First-principles data

Q: What does GGA-PBEsol give for SrPtGa2Pb in I4mm (at 10 GPa)?
A: The density of states within about 0.2 eV of the Fermi level is 0.347 states/eV per atom.

Task: estimate the r²SCAN50 result for In6AlSb7 in R3m (+1.5% uniaxial strain along [1-100]).
Answer: calculated smallest direct gap 2.123 eV

Q: What does GGA-PBEsol give for Ba4Mg3Zn in P4/mmm, no. 123 (+2.4% biaxial strain in the (001) plane, other dimensions held)?
A: The density of states within about 0.2 eV of the Fermi level is 0.838 states/eV per atom, the energy relative to the unstrained cell is 5.468 meV/atom and the mean in-plane stress, positive in tension is 0.936 GPa.

Q: What does HSE12 give for Na4BaAs2 in R-3m, no. 166 (+1% biaxial strain in the (10-10) plane)?
A: The calculated smallest direct gap is 1.360 eV.

Task: estimate the r²SCAN+D3(BJ) result for C5H3Cl2N in Fmm2, no. 42.
Answer: formation energy -0.11 eV/atom

Task: estimate the GGA-PBEsol result for Ba2BiSbO6 in R-3, no. 148.
Answer: volume 15.6 Å³/atom
When Ba2BiSbO6 (R-3) is measured, the volume is 15.66 Å³/atom (diffraction).

Task: estimate the MACE-MPA-0 (machine-learned potential) result for BaLaN in P4/nmm, no. 129.
Answer: volume 34.6 Å³/atom

Q: What does GGA-PBEsol give for Sc3SiSe2 in C2/c?
A: The formation energy is -1.42 eV/atom.

Task: estimate the HSE06+BSE result for C2H6Cl2STe in P21.
Answer: binding energy of the lowest direct exciton 1.517 eV and energy of the lowest bright exciton 2.696 eV

Task: estimate the LAK result for Zn2TeSe in P-4m2, no. 115.
Answer: volume 26.9 Å³/atom

Task: estimate the r²SCAN+D3(BJ) result for copper aluminum ditelluride in Pm, no. 6 (remark: doubtful).
Answer: electron effective mass 0.48 m_e

Q: What does GGA-PBEsol give for L12 triiron aluminide in Pm-3m, no. 221?
A: The density of states within about 0.2 eV of the Fermi level is 0.607 states/eV per atom, the spin polarisation near the Fermi level is -13.52 % and the largest spin moment on one atom is 2.273 μB.
Experiment gives Fe3Al (D03, Fm-3m) an ordered moment of 1.46 μB (for Fe, Fe1 site).

Task: estimate the MACE-MPA-0 (machine-learned potential) result for MgCu2O3 in Cmmm.
Answer: volume 10.5 Å³/atom
When MgCu2O3 (Pmmn) is measured, the volume is 9.94 Å³/atom (diffraction).

Task: estimate the PET-MAD-S 1.6 (machine-learned potential) result for Cs2TaCl4I2 in I4/mmm, no. 139.
Answer: formation energy -1.72 eV/atom

Q: What does GLLB-SC give for 4H-silicon carbide in P6_3mc, no. 186?
A: The calculated smallest direct gap is 4.737 eV.
In experiments on SiC (cubic, F-43m), the smallest direct gap is 6.0 eV (300 K).

Q: What does HSE give for USSe in Pnma, no. 62 (+1.5% uniaxial strain along [100], other dimensions held)?
A: The magnetic moment is 0.67 μB/atom.
When unstrained USSe (PbCl2 type, Pnma) is measured, the saturation moment per atom is 0.333 μB.

Q: What does GGA-PBEsol give for HfTi3C2N2 in Pmmm, no. 47 (+0.5% biaxial strain in the (001) plane)?
A: The volume is 10.3 Å³/atom.

Task: estimate the GGA-PBEsol result for Pb6CdSTe6 in R3m, no. 160 (-0.5% biaxial strain in the (0001) plane).
Answer: energy relative to the unstrained cell 0.336 meV/atom and mean in-plane stress, positive in tension -0.324 GPa

Q: What does HSE give for Ba2ZnF6 in I4/mmm, no. 139 (-1% biaxial strain in the (110) plane)?
A: The lattice constant a is 4.138 Å, the lattice constant c is 16.05 Å, the density is 5.488 g/cm³, the mean distance to the nearest neighbour is 2.265 Å, the shortest distance from Zn to its first shell of neighbours is 1.951 Å and the longest distance from Zn to its first shell of neighbours is 2.069 Å.

Task: estimate the PET-MAD-S 1.6 (machine-learned potential) result for Rb2Sc2P2S in I4/mmm, no. 139.
Answer: shear modulus (Hill average) 21.47 GPa, Young's modulus (Hill average) 52.75 GPa, elastic constant C11 119.0 GPa, elastic constant C12 20.56 GPa, elastic constant C13 5.28 GPa and elastic constant C33 38.41 GPa

Task: estimate the B1WC result for GeSb6S10 in R-3m, no. 166 (at 1 GPa).
Answer: calculated smallest direct gap 0.797 eV

Q: What does optB88-vdW give for Ca2TaPt4Si3 in P-4m2?
A: The formation energy is -0.85 eV/atom.

Q: What does LDA give for AuCd4 in I4/m?
A: The density of states within about 0.2 eV of the Fermi level is 0.369 states/eV per atom.

Q: What does r²SCAN give for LiNaBi2Te4 in Cmmm, no. 65?
A: The volume is 30.8 Å³/atom.